Computed values

Calculations on MgRhZnGa (F-43m, No. 216) with r²SCAN+SOC yield a volume of 14.6 Å3/atom.

With SevenNet-l3i5 (machine-learned potential), we obtain for Cs2K2OBr2 (I4/mmm, No. 139) a volume of 37.3 Å3/atom.

Calculations on Ti2Sn2O7 (C2/m, No. 12) with r2SCAN yield a volume of 14.4 Å3/atom.

With PET-OMAD-S (machine-learned potential), we obtain for HfScB4 (P6/mmm, No. 191) ((2,2) superlattice) a volume of 9.8 Å3/atom.

Calculations on CaGaH5 (P21, No. 4) ((001) biaxial strain, ε = +3%) with r2SCAN yield a volume of 11.0 Å3/atom.

Measurements on ZnS (8-layer polytype, P63mc) at ambient pressure find a volume of 19.71 Å³/atom (diffraction). With PET-OMAD-S (machine-learned potential), we obtain for 8H-zinc sulfide (P63mc, No. 186) (under 3 GPa) a volume of 18.5 Å3/atom.

With HSE06, we obtain for Zr2InSn (P4/mmm, No. 123) a volume of 22.0 Å3/atom.

With PBEsol, we obtain for Ba2AgAuO4 (C2/m, No. 12) a volume of 17.5 Å3/atom.

With r2SCAN, we obtain for Mg2ZrTi (P4mm) a volume of 21.3 Å3/atom.

With PBEsol, we obtain for MgCd4Te5 (R3m, No. 160) (uniaxial strain ∥ [1-100]: +0.75%) a volume of 34.1 Å3/atom.

With r²SCAN+SOC, we obtain for Nb2Ti2CN2 (Imm2, No. 44) a volume of 11.6 Å3/atom.

Calculations on LuTiAl6 (P4/mmm, No. 123) with MACE-MPA-0 (machine-learned potential) yield a volume of 17.0 Å3/atom.

Calculations on In5N4As (Imm2, No. 44) with PET-OMat-S (machine-learned potential) yield a volume of 18.1 Å3/atom.

With PET-MAD-S 1.6 (machine-learned potential), we obtain for MgZn4Se3Te2 (Cm) (-1% biaxial strain in the (001) plane) a volume of 25.4 Å3/atom.

With PBEsol, we obtain for Sr3GaO (Pm-3m) a volume of 26.0 Å3/atom.

With PET-OMat-S (machine-learned potential), we obtain for Rb2HfBr4I2 (C2/m, No. 12) a volume of 41.2 Å3/atom.

Calculations on K2Sb2SSe3 (P1, No. 1) with LDA yield a volume of 29.5 Å3/atom.

With PET-OMat-S (machine-learned potential), we obtain for Ga3AlN4 (Cm, No. 8) a volume of 12.2 Å3/atom.

Calculations on Li3OI (Pm-3m) with WC yield a volume of 14.2 Å3/atom.

Calculations on Al5P2As3 (I-4m2, No. 119) ((110) biaxial strain, ε = +2%) with GFN1-xTB (tight binding) yield a volume of 21.9 Å3/atom.

As measured, Nb (Im-3m) has a volume of 17.98 Å³/atom (diffraction). With HSEsol, we obtain for ω-niobium a volume of 17.8 Å3/atom.

With HSE06, we obtain for V4Ru6ZnIn (I4/mmm) a volume of 13.8 Å3/atom.

Calculations on ScMo5 (C2/m, No. 12) ((001) biaxial strain, ε = +0.75%) with r²SCAN+SOC yield a volume of 16.4 Å3/atom.

With PET-OMAD-S (machine-learned potential), we obtain for Zr2TiHfO8 (C222, No. 21) a volume of 13.4 Å3/atom.

Calculations on CdSiBr6 (R-3, No. 148) with SG4 yield a volume of 26.6 Å3/atom.

With r2SCAN, we obtain for Al2NP (Pmc21, No. 26) ((010) biaxial strain, ε = -2%) a volume of 14.3 Å3/atom.

With PET-OMAD-S (machine-learned potential), we obtain for AlB2N3 (Imm2, No. 44) a volume of 7.3 Å3/atom.

With r²SCAN+SOC, we obtain for ScZn3 (Fm-3m, No. 225) a volume of 15.6 Å3/atom.

With HSE06, we obtain for CaZrSb2 (Cm) a volume of 28.5 Å3/atom.

With TPSS, we obtain for GeSi5C2 (Amm2) (at 4.5 GPa) a volume of 14.7 Å3/atom.

With PBEsol, we obtain for Ba3CaH4N4 (I4mm, No. 107) a volume of 15.6 Å3/atom.

Calculations on Ca3SeC3 (Cmmm) with PBEsol yield a volume of 20.5 Å3/atom.